Compound & Space group & System & Functional & Remark & Result & experiment \\
\hline
orthorhombic La₂Mo₂O₇ & Pnnm & - & r²SCAN+U & - & volume 13.4 Å³/atom & volume = 13.05 Å³/atom (diffraction) \\
BaCuTe2 & P21/c & - & r²SCAN & - & formation energy -1.01 eV/atom & - \\
Co8N & Fm-3m & - & r²SCAN & - & bulk modulus 221 GPa & - \\
Zn3TeSe2 & Cc & - & r²SCAN & - & formation energy -0.74 eV/atom & - \\
triclinic Cu₂ZnSiTeSe₃ & P1 & - & HSE & - & calculated least direct gap 1.76 eV; calculated band gap with spin-orbit coupling 1.64 eV & - \\
tetragonal NaAcS₂ & I4₁/amd & - & r²SCAN & - & electronic permittivity by r2SCAN 4.59 & - \\
trigonal Lu₈Y₇VO₂₄ & P-3m1 & - & r²SCAN0 & the magnetic order is undecided & magnetic moment 0.05 μB/atom & - \\
tetragonal Zn₃BeTe₄ & I-42m & - & HSE & - & calculated least direct gap 2.82 eV; calculated band gap with spin-orbit coupling 2.48 eV & - \\
LaNbGe3 & P63/mmc & - & r²SCAN+rVV10 & - & bulk modulus 112 GPa & - \\
hexagonal Dy₂Co₂I & P6₃/mmc & (0001) surface & r²SCAN & - & adsorption energy of whole NH3 in r2SCAN -0.84 eV & - \\
monoclinic AlV₃O₉ & C2/c & (100) surface, on: cation, u: V 0.5 & r²SCAN+U with 0.5 eV on V & - & adsorption energy of NH3 on a metal or metalloid ion -1.73 eV & - \\
orthorhombic CsYHgS₃ & Cmcm & (010) surface & r²SCAN+rVV10 & - & semilocal electron affinity 1.00 eV; semilocal ionisation energy 3.49 eV & - \\
trigonal PrAl₂Si₂ & P-3m1 & - & GGA-PBEsol & - & density 4.00 g/cm³; energy above competing phases 18 meV/atom; states at Fermi level 0.37 per eV per atom & - \\
orthorhombic NaCaAsO₄ & Cmcm & - & HSE & - & calculated least direct gap 5.50 eV & - \\
triclinic Fe₇Si₄O₁₆ & P-1 & - & r²SCAN+U & - & shear modulus 56 GPa; Young's modulus 146 GPa & - \\
Al7CrW12O48 & P1 & - & r²SCAN & - & density 5.07 g/cm³; energy above competing phases 15 meV/atom; cohesive energy 6.39 eV/atom & - \\
Tl2Mn2O7 & Fd-3m & - & HSE & - & magnetic moment 0.55 μB/atom & saturation moment per atom = 0.498 μB (pyrochlore) \\
rhombohedral Ba₄O₃ & R-3m & - & r²SCAN+rVV10 & - & volume 25.8 Å³/atom & - \\
monoclinic Ca₂Ga₂GeO₇ & P2₁ & - & HSE & - & volume 13.6 Å³/atom & - \\
orthorhombic Ca₂₄NiSc₁₂O₃₆ & Pmmm & ISPIN = 1 & r²SCAN & - & volume 12.8 Å³/atom & - \\
rhombohedral K₁₇Be₄As₈ & R-3m & ISPIN = 1 & HSE06+D3 & - & calculated band gap 0.00 eV & - \\
Ba2Ge & Pnma & - & r²SCAN+rVV10 & - & magnetic moment 0.00 μB/atom & - \\
Ca3Ga2O6 & I4/mmm & - & GGA-PBEsol & - & formation energy -2.51 eV/atom & - \\
tetragonal Ca₂YW₂O₈(AsO₄) & I4₁/a & - & r²SCAN+rVV10 & - & volume 12.3 Å³/atom & volume = 12.41 Å³/atom (293 K, diffraction) \\